NaH2PO4 (P21/c): theory against experiment

Density
- calculated, DFT-r2SCAN: 2.4 g/cm³
- expt.: 2.36 g/cm³

Volume
- calculated, DFT-r2SCAN: 10.38 Å³/atom
- expt.: 11.51 Å³/atom (diffraction)

Formation energy
- calculated, DFT-r2SCAN: -1.922 eV/atom
- expt.: -1536.8 kJ/mol, or -1.991 eV/atom (formation enthalpy, 298 K)
- expt.: -1538 kJ/mol, or -1.993 eV/atom (formation enthalpy, 298 K)
- expt.: -1543.9 kJ/mol, or -2.0002 eV/atom (formation enthalpy, 298 K)
- expt.: -1545 kJ/mol, or -2.002 eV/atom (formation enthalpy, 298 K)